Calculated properties

alpha′-Ag3In (Pm-3m) | PBE | heat of formation 0.0 eV per atom
ilmenite sodium bismuthate (R-3, no. 148) | PBE | heat of formation -1.2 eV per atom
(11-20)-oriented MgZn₂S₃ surface (P3m1, no. 156), 3.9 Å thick layer | HSE06 | IP 6.9 eV
(110)-oriented zinc-blende beryllium sulfide surface, 20.7 Å thick layer | SCAN (remark: doubtful: it includes the strain energy of another functional's geometry) | specific surface energy 0.7 J/m²
Au₂MgZnPt₈ (Cm, no. 8) | PBEsol | mean atomic volume 15 Å³/atom
InGaAsSb (R3m), Be substituting for Ga, 1 in 7 | r2SCAN+rVV10 (remark: doubtful: it includes the strain energy of another functional's geometry) | ΔE_sub 0.5 eV
ordered Ge₀.₇₅Sn₀.₂₅ (P-4m2, no. 115) | LDA | density of states N(E) averaged over approximately EF ± 0.4 eV 0.073 states/eV per atom
BaAl₄ (I4/mmm, no. 139), Si(Al) (5-fold site), substituted fraction x = 1/20 | PBEsol | density of states N(E) averaged over approximately EF ± 0.4 eV 0.319 states/eV per atom
(100)-oriented CdZn₂S₃ surface (I-4m2, no. 119), 7.9 Å thick layer | HSE06@PBE | calculated minimum vertical band gap 2.948 eV
hexagonal FeGe (P6/mmm), neutral C interstitial, 36-atom cell | PBE | density of states N(E) averaged over approximately EF ± 0.4 eV 0.724 states/eV per atom | degree of spin polarisation around EF -42.96 % | total magnetization of the cell 20.11 Bohr magnetons | maximum local spin moment 1.805 Bohr magnetons
Na₂Li₂AgCl₃Br₂ (Imm2, no. 44) | r²SCAN | calculated energy band gap 3.6 eV
ZrSeTe (P3m1, no. 156) | PBE+D3(BJ) | mean atomic volume 26 Å³/atom
InGaS2 (P63mc), sheet, 2 layers | PBE+D3(BJ) (remark: doubtful) | electron affinity χ 4.3 eV
AgAl (R-3m, no. 166), Au(Ag), substituted fraction x = 1/16 | PET-OMat-S (machine-learned potential) | ΔE_sub -0.6 eV
ordered PbSe₀.₅Te₀.₅ (Pmc2₁, no. 26) | PBEsol | mean atomic volume 31 Å³/atom
C54 titanium disilicide (Fddd, no. 70) | PBEsol | density of states N(E) averaged over approximately EF ± 0.4 eV 0.350 states/eV per atom
(010)-oriented Al₂GeSiO₇ surface (Cm, no. 8), 3.9 Å thick layer | r²SCAN (remark: doubtful: it includes the strain energy of another functional's geometry) | specific surface energy 2.4 J/m²
ScGaMgO4 (R3m), (11-20) surface, 8.3 Å film | PBE | average nearest-neighbor distance ⟨dNN⟩ 1.956 Å | vertical distance between the film's topmost and bottommost nuclei 6.971 Å | shortest interatomic distance 1.867 Å
ordered Ga₀.₅Al₀.₅N (P3m1, no. 156) | PBE | lattice parameter along the a axis 3.174 Å | unit-cell parameter c 5.146 Å
(001)-oriented IrCoSi₂ surface (P2₁, no. 4), 13.9 Å thick layer | LDA (remark: doubtful: it includes the strain energy of another functional's geometry) | specific surface energy 2.1 J/m²
In₃NAsSb (P3m1, no. 156), neutral V(N), 24-atom supercell, referenced to the pure elements | PBE | formation energy -0.9 eV
(110)-oriented Ni₂ZnGa surface (P4/mmm, no. 123), 10.1 Å thick layer | r²SCAN | density of states N(E) averaged over approximately EF ± 0.2 eV 0.549 states/eV per atom
AlScO₃ (C2/m, no. 12) | MACE-MPA-0 (machine-learned potential) | isotropic shear modulus μ (Hill approximation) 80.97 GPa | Hill-averaged Young's modulus 207.9 GPa | max. Γ phonon freq. (computed cell) 742.2 cm-1 [experiment: AlScO3 (perovskite, Pnma): shear modulus = 140 GPa (isotropic aggregate value)]
FeVO4 (Cmcm) | r²SCAN (remark: not the ground state) | mean atomic volume 12 Å³/atom [experiment: volume = 11.86 Å³/atom (diffraction)]
zirconium carbide, (001)-cut slab, ~9 Å thick, outermost Zr replaced by Ti | PBE | density of states N(E) averaged over approximately EF ± 0.2 eV 0.152 states/eV per atom
tantalum pentoxide (Cmmm, no. 65), neutral Taᵢ, 28-atom simulation cell | PBEsol | maximum change in position of a host atom 0.921 Å
ordered Si₀.₅Ge₀.₁₂₅Sn₀.₃₇₅ (P2, no. 3) | LAK | density of states N(E) averaged over approximately EF ± 0.4 eV 0.025 states/eV per atom
ordered GaSe₀.₇₅S₀.₂₅ (P3m1, no. 156), neutral V(Ga) (site 3 of 4), (0001)-oriented, in-plane biaxial strain of -2.4%, supercell size 32 atoms | PBE+D3(BJ) | average nearest-neighbor outward relaxation at the defect site 0.169 Å
(11-20)-oriented HfMoN₂ surface (P-6m2, no. 187), 7.4 Å thick layer | r²SCAN | density of states N(E) averaged over approximately EF ± 0.2 eV 0.635 states/eV per atom
ordered Ta₀.₇₅Nb₀.₂₅C (I4/mmm, no. 139), neutral V(Ta) (site 2 of 2), 32-atom simulation cell | PBE | density of states N(E) averaged over approximately EF ± 0.4 eV 0.310 states/eV per atom
(110)-oriented rock-salt magnesium oxide surface, 22.3 Å thick layer | HSE06 | calculated energy band gap 3.6 eV [experiment: bulk MgO (Fm-3m): band gap = 7.83 eV]
GaAl5P2As4 (Cm) | MACE-MPA-0+D3(BJ) (machine-learned potential) | isotropic shear modulus μ (Hill approximation) 38.22 GPa | Hill-averaged Young's modulus 100.6 GPa | polycrystalline Poisson's ratio ν (Hill average) 0.316 | HV (empirical estimate) 5.772 GPa | longitudinal wave speed cL in a polycrystal 6.292 km s⁻¹ | polycrystalline transverse sound velocity 3.263 km s⁻¹